Simulation summary

Compound; Symmetry; System; Method; Result; lab value
Ba2SrSn2O7; I4/mmm; at 5 GPa; r²SCAN; "unit-cell edge length a 4.071 Å; lattice parameter c 21.17 Å; ρ 6.736 g/cm³; average nearest-neighbor distance ⟨d_NN⟩ 2.193 Å; shortest O–neighbor distance in the first coordination shell 2.017 Å; largest O–ligand distance in the first coordination shell 2.061 Å"; -
Se; C2221; -; rev-vdW-DF2; "unit-cell edge length a 5.385 Å; length of lattice vector b 8.929 Å; lattice parameter c 4.698 Å; ρ 4.644 g/cm³; average nearest-neighbor distance ⟨d_NN⟩ 2.307 Å; shortest Se–neighbor distance in the first coordination shell 2.307 Å"; Se (α, blue, hexagonal, P3121): density 4.79 g/cm³ (293 K)
SrNiMnGe2; I-4m2; -0.5% biaxial strain in the (110) plane; GGA-PBEsol; "unit-cell edge length a 4.131 Å; lattice parameter c 10.45 Å; ρ 6.455 g/cm³; average nearest-neighbor distance ⟨d_NN⟩ 2.564 Å; shortest Ge–neighbor distance in the first coordination shell 2.399 Å; largest Ge–ligand distance in the first coordination shell 2.399 Å"; -
MnS; Cmc21; -; GGA-PBEsol; "unit-cell edge length a 3.815 Å; length of lattice vector b 6.419 Å; lattice parameter c 6.320 Å; ρ 3.734 g/cm³; average nearest-neighbor distance ⟨d_NN⟩ 2.315 Å"; MnS (Fm-3m): density 4 g/cm³ (green form)
TaSe2; Fmm2; -; r²SCAN+D3(BJ); "unit-cell edge length a 3.457 Å; length of lattice vector b 13.04 Å; lattice parameter c 5.952 Å; ρ 8.390 g/cm³; average nearest-neighbor distance ⟨d_NN⟩ 2.589 Å"; TaSe2 (2H, P63/mmc): density 8.669 g/cm³
NbMnGa; P63/mmc; -; GGA-PBEsol; "unit-cell edge length a 4.343 Å; lattice parameter c 5.292 Å; ρ 8.360 g/cm³; average nearest-neighbor distance ⟨d_NN⟩ 2.553 Å"; -
C10H18Br2N4S2Sn; P-1; at 1 GPa; r²SCAN+D3(BJ); "unit-cell edge length a 6.729 Å; length of lattice vector b 7.089 Å; lattice parameter c 8.517 Å; ρ 2.321 g/cm³; average nearest-neighbor distance ⟨d_NN⟩ 1.214 Å; shortest C–neighbor distance in the first coordination shell 1.073 Å"; C10H18Br2N4S2Sn (P-1): a = 8.641, b = 7.236, c = 7.337 Å (293 K, X-ray diffraction, on the paper's own axes)
RePd5; Cmmm; -2.4% biaxial strain in the (001) plane; r²SCAN; "unit-cell edge length a 3.804 Å; length of lattice vector b 11.39 Å; lattice parameter c 3.998 Å; ρ 13.77 g/cm³; average nearest-neighbor distance ⟨d_NN⟩ 2.645 Å; shortest Pd–neighbor distance in the first coordination shell 2.627 Å"; -
BiSb3S2Se2Te2; Pm; -1.2% uniaxial strain along [100]; HSE06+D3; "unit-cell edge length a 6.974 Å; length of lattice vector b 4.079 Å; lattice parameter c 10.47 Å; ρ 6.061 g/cm³; average nearest-neighbor distance ⟨d_NN⟩ 2.767 Å; shortest Se–neighbor distance in the first coordination shell 2.936 Å"; -
MgTeMoO6; P21212; -; r²SCAN+rVV10; "unit-cell edge length a 5.017 Å; length of lattice vector b 5.248 Å; lattice parameter c 8.794 Å; ρ 4.932 g/cm³; average nearest-neighbor distance ⟨d_NN⟩ 1.844 Å; shortest Mo–neighbor distance in the first coordination shell 1.714 Å"; a = 5.038, b = 5.269, c = 8.899 Å (on the paper's own axes)
Sc4RhCu2Ga; R-3m; -; r²SCAN; "unit-cell edge length a 4.613 Å; lattice parameter c 22.66 Å; ρ 5.723 g/cm³; average nearest-neighbor distance ⟨d_NN⟩ 2.783 Å"; -
Hf2CrMn3; R-3m; -; GGA-PBEsol; "unit-cell edge length a 4.966 Å; lattice parameter c 11.69 Å; ρ 11.45 g/cm³; average nearest-neighbor distance ⟨d_NN⟩ 2.553 Å; shortest Cr–neighbor distance in the first coordination shell 2.419 Å; largest Cr–ligand distance in the first coordination shell 2.419 Å"; -